Cu₂CdP₈ (copper cadmium phosphide) (C2/c) | r2SCAN+rVV10 | calculated band gap 0.0 eV
Ti₄SiN₃ (R3̄m) | r2SCAN | calculated band gap 0.0 eV
In₄LiP₃TeS (R3m) | r2SCAN+rVV10 | calculated band gap 0.8 eV
Mo₂NbTa₃C₂N₄ (Pm) | r2SCAN | calculated band gap 0.0 eV
MgAlRhO₄ (magnesium aluminum rhodium oxide) (Imma) | DD-RSH-CAM with spin-orbit coupling | calculated band gap 4.5 eV
WNb₂La₂SrO₁₂ (C2/c) | r2SCAN | calculated band gap 4.1 eV
Rb2Si2O5 (C2/c) | r2SCAN | calculated band gap 5.4 eV
Cs(OF2)(PF6) (P21/c) | HSE06 | calculated band gap 6.3 eV
PON (R32) | r2SCAN | calculated band gap 5.8 eV
IrLuSe₂S (Pnma) | HSE06+D3 | calculated band gap 1.8 eV
BaPo (P6₃/mmc) | HSE06 | calculated band gap 2.1 eV
SrCs₂GeO₄ (P2₁/c) | r2SCAN | calculated band gap 4.2 eV
MgZnO₂ (magnesium zinc oxide) (Cmmm) | G0W0 with spin-orbit coupling | calculated band gap 4.6 eV; vs experimental value: MgZnO2 (alloy, P63mc): band gap = 4.5 eV (film)
Cs₂LiTaO₄ (cesium lithium tantalum oxide) (Pca2₁) | r2SCANh | calculated band gap 5.9 eV
Rb2PtAs2 (Cmcm) | r2SCAN+rVV10 | calculated band gap 0.0 eV
LiZnInP₂ (lithium zinc indium phosphide) (P4̄m2) | HSE06 | calculated band gap 1.7 eV